{"compound": "cubic LiZrRuH6", "space_group": "F-43m", "method": "DFT-r2SCAN", "net moment [μB per atom]": 0.1}
{"compound": "monoclinic LiZnBO3", "space_group": "C2/c", "method": "r²SCAN, averaged at 300 K", "mean hole mass [mₑ]": 3.66}
{"compound": "hexagonal LuCuSi", "space_group": "P63mc", "method": "DFT-PBEsol", "net moment [μB per atom]": 0.0}
{"compound": "rhombohedral Li2Pt3", "space_group": "R-3m", "method": "DFT-r2SCAN", "resistivity at 300 K of a square wire 8 nm wide in r2SCAN [μΩ cm]": 7.3}
{"compound": "monoclinic SrLaI4", "space_group": "C2/c", "method": "r²SCAN+rVV10", "net moment [μB per atom]": 0.0}
{"compound": "SrNb2O4", "space_group": "Pbcm", "method": "DFT-HSE06", "computed least direct gap [eV]": 2.22}
{"compound": "tetragonal NaSnS2", "space_group": "I-42m", "method": "DFT-r2SCAN", "volume [Å³ per atom]": 23}
{"compound": "Sr2YCu3O6", "space_group": "P4/mmm", "method": "r²SCAN+rVV10", "density [g/cm³]": 6.03, "cohesive energy [eV/atom]": 5.32, "states at Fermi level [per eV per atom]": 0.129}
{"compound": "tetragonal Li3MgAu2In2", "space_group": "P-4m2", "method": "DFT-r2SCAN", "volume [Å³ per atom]": 17}
{"compound": "monoclinic Hg3BClF3", "space_group": "Cm", "method": "r²SCAN+rVV10", "least plasma energy over polarisations [eV]": 0.12, "share of sunlight that a flat surface absorbs [%]": 57, "plasmonic quality −ε1/ε2 at 633 nm": 0.00, "reflectance at 633 nm [%]": 41}
{"compound": "trigonal PbPtSe", "space_group": "P3121", "method": "DFT-r2SCAN", "net moment [μB per atom]": 0.0}
{"compound": "tetragonal CsAuBrCl2", "space_group": "I4/mmm", "method": "r²SCAN+rVV10", "computed Kane energy of the transition across the least direct gap [eV]": 2.95}
{"compound": "trigonal SrTiTeO6", "space_group": "P312", "method": "DFT-HSE06", "computed least direct gap [eV]": 4.49}
{"compound": "alpha-beryllium chloride", "method": "r²SCAN+rVV10", "volume [Å³ per atom]": 22, "measured": "volume = 22.58 Å³/atom (diffraction)"}
{"compound": "cubic Sc3CuC", "space_group": "Pm-3m", "method": "r²SCAN+rVV10", "largest atomic moment [μB]": 0.18, "magnetisation [T]": 0.22, "size of the spin polarisation at Fermi level [%]": 13, "lead of parallel spins over the best other order [meV per magnetic atom]": 20.2}
{"compound": "SrNiSn4", "space_group": "Cmcm", "method": "DFT-PBE", "energy of formation [eV per atom]": -0.3}
{"compound": "tetragonal BaB2S4", "space_group": "I422", "system": "temperature: 300", "method": "Boltzmann equation in PET-MAD, on a structure that the potential relaxed and DFT didn't", "mean lattice thermal conductivity at 300 K by the Boltzmann equation in a learned potential [W/(m K)]": 9.75, "lattice thermal conductivity in its best direction at 300 K by the Boltzmann equation in a learned potential [W/(m K)]": 23.17, "lattice thermal conductivity in its worst direction at 300 K by the Boltzmann equation in a learned potential [W/(m K)]": 3.04, "ratio of the best direction's lattice thermal conductivity to the worst's at 300 K by the Boltzmann equation in a learned potential": 7.62, "mean lattice thermal conductivity with one isotope of each element at 300 K by the Boltzmann equation in a learned potential [W/(m K)]": 10.11, "mean width of the phonons, as a share of their frequency, at 300 K by the Boltzmann equation in a learned potential [%]": 1.7}
{"compound": "MoRuSi", "space_group": "Pnma", "method": "DFT-r2SCAN", "spin polarisation of the current, negative for the minority spin [%]": 0.0, "lowest plasma frequency of any direction [eV]": 2.05, "highest plasma frequency of any direction [eV]": 2.46, "resistivity times mean free path [10⁻¹⁶ Ω m²]": 24.9, "resistivity times mean free path, along the best axis [10⁻¹⁶ Ω m²]": 22.1, "resistivity times mean free path, along the worst axis [10⁻¹⁶ Ω m²]": 29.0}
{"compound": "orthorhombic Sr2OsN3", "space_group": "Imm2", "method": "rev-vdW-DF2", "energy of formation [eV per atom]": -0.6}
{"compound": "orthorhombic LiMgCd", "space_group": "Cmcm", "method": "DFT-r2SCAN", "volume [Å³ per atom]": 19}
{"compound": "Re2AlB", "space_group": "P63/mmc", "method": "DFT-r2SCAN", "volume [Å³ per atom]": 13}
{"compound": "orthorhombic tribasic sodium phosphate (Na3PO4)", "space_group": "Pmn21", "method": "r²SCAN, of the electrons alone, at long wavelengths", "birefringence": 0.004, "refractive index": 1.475, "measured": "Na3PO4 (P-421c): refractive index = 1.499 (at 589 nm, middle principal value)"}
{"compound": "tetragonal RbAgTe", "space_group": "P4/nmm", "method": "r²SCAN+rVV10", "holes' distance to the next band at their edge [eV]": 0.00, "electrons' least distance to the next band, among the states near their edge [eV]": 0.39, "holes' least distance to the next band, among the states near their edge [eV]": 0.00}
{"compound": "orthorhombic Ba3Al2Si2", "space_group": "Immm", "method": "phonons alone in PBEsol, at 300 K", "mean free path of electrons at 300 K [nm]": 3.8}
{"compound": "orthorhombic RbHgScTe3", "space_group": "Cmcm", "method": "DFT-r2SCAN", "electronic permittivity": 7.92, "lowest optical vibration [cm⁻¹]": 28, "highest vibration at Γ, with the longitudinal shift [cm⁻¹]": 224, "largest principal refractive index": 3.12, "largest principal Born charge of Sc [e]": 5.10}
{"compound": "B2 ScCu", "space_group": "Pm-3m", "method": "PBEsol with the coupling to phonons", "Sommerfeld coefficient γ [mJ/(mol K²)]": 4.30}
{"compound": "K2BeZnP2", "space_group": "Pmmn", "method": "DFT-HSE06", "net moment [μB per atom]": 0.0}
{"compound": "tetragonal CsSnBr2Cl", "space_group": "P4/mmm", "method": "r²SCAN+rVV10 with independent particles and HSE06's gap, where absorption reaches 1 per μm", "photon energy at which absorption reaches 1 per μm [eV]": 0.77}
{"compound": "cubic ZrMoTc2", "space_group": "Fm-3m", "method": "DFT-r2SCAN", "share of sunlight that a flat surface absorbs [%]": 35, "plasmonic quality −ε1/ε2 at 633 nm": 0.02, "reflectance at 633 nm [%]": 67, "transmittance of daylight through a film 10 nm thick [%]": 9, "contrast of the reflectance between polarisations at 633 nm [points]": 0, "mean ε2 of the transitions between bands from 800 to 2500 nm": 50.5}
{"compound": "monoclinic Ba5Hf3Sb2O15", "space_group": "Cm", "system": "no spin", "method": "DFT-r2SCAN", "energy of formation [eV per atom]": -3.1}
{"compound": "hexagonal CaAlGe", "space_group": "P-6m2", "method": "r²SCAN+rVV10", "density [g/cm³]": 3.42, "energy above competing phases [meV/atom]": 44, "cohesive energy [eV/atom]": 3.87, "states at Fermi level [per eV per atom]": 0.33}
{"compound": "orthorhombic Mg2IrH2", "space_group": "Cmmm", "method": "DFT-r2SCAN", "volume [Å³ per atom]": 13}